Computed values

[r2SCAN meta-GGA] cubic Ti-Re compound Ti5Re11 in Pm-3m, No. 221: average volume per atom = 14.8 Å^3/atom
[r²SCAN+rVV10] AgCd2GaTe2S2 in Fmm2: average volume per atom = 27.4 Å^3/atom
[band alignment in G0W0 (on r²SCAN's bands)] orthorhombic potassium holmium fluoride K2HoF5(101) in Pnma, No. 62 (remark: 4f levels left out): G0W0 ionization potential of the most stable surface = 10.29 eV, electron affinity χ of the lowest-energy surface from G_0W_0 = -1.33 eV
[r²SCAN+rVV10] orthorhombic Bi2 Ge1 O5(310) in Cmc21, No. 36: γ_surf = 0.91 J/m2
[r²SCAN+rVV10] monoclinic calcium gallium tin nitride Ca2GaSnN(001) in P21/m, No. 11: γ_surf = 0.72 J/m2
[r2SCAN meta-GGA] monoclinic scandium zirconium nitride Sc3Zr2N4 in C2/m, No. 12: bulk modulus = 184 GPa
[HSE06 hybrid DFT] Sr2WO5 in Pnma: calculated smallest direct band-gap energy E_g,dir = 4.46 eV, calculated E_g (with SOC) = 4.40 eV, density ρ = 6.64 g/cc, energy above the lowest-energy combination of other phases = 10 meV atom⁻¹ [experimental value: Sr2WO5 (Pna21): band gap 4.0 eV (powder, UV-vis diffuse reflectance)]
[r2SCAN meta-GGA] orthorhombic strontium palladium phosphide Sr3Pd2P3 in Cmcm, No. 63: rigidity modulus = 40 GPa, Young's modulus = 100 GPa
[r²SCAN+rVV10] BaNi2Zn9 in I41/amd: bulk modulus = 87 GPa
[the study of adsorption in HSE06+D4 (starting from r²SCAN+rVV10's structures)] rhombohedral As1 In1 Te1 Zn1(11-20) in R3m, No. 160: adsorption energy ΔE_O calculated with HSE06+D4 = 1.38 eV, adsorption energy ΔE_S calculated with HSE06+D4 = 0.06 eV, E_ads(O) − E_ads(S) (HSE06+D4) = 1.314 eV
[r²SCAN+rVV10] monoclinic niobium palladium selenide Nb2PdSe6 in C2/m, No. 12: rigidity modulus = 22 GPa, Young's modulus = 56 GPa
[r2SCAN meta-GGA] cubic double perovskite Ba2MgWO6: average volume per atom = 13.3 Å^3/atom [experimental value: volume 13.32 Å³/atom (diffraction)]
[DD-RSH-CAM with spin-orbit coupling] triclinic copper molybdenum oxide Cu4Mo5O17 in P-1, No. 2: calculated energy band gap = 2.18 eV
[the study of doping limits (r²SCAN, against HSE06's band edges)] Ag2BeSiTe4 in I-4: E_CBM − E_pin for n-type doping = 0.96 eV, VBM-referenced Fermi energy at the hole-doping limit = -0.12 eV, min(n-type doping limit below CBM, p-type doping limit above VBM) = -0.12 eV
[r2SCAN meta-GGA] tetragonal scandium titanium nitride Sc4TiN5 in I4/mmm, No. 139: crystal elongation from the Wulff construction = 1.01, degree of flatness of the equilibrium particle shape = 1, weighted surface energy of the Wulff shape = 1.33 J/m2, formation energy at a particle size of 5 nm = -1.987 eV per atom, ECS sphericity = 0.81
[r2SCAN meta-GGA] orthorhombic Zr-Pt-Zn compound ZrPtZn(130) in Cmcm, No. 63: adsorption energy E_ads of H at the r2SCAN level = -0.62 eV, adsorption energy E_ads of O at the r2SCAN level = -2.04 eV, r2SCAN adsorption energy of H relative to that of O = 1.42 eV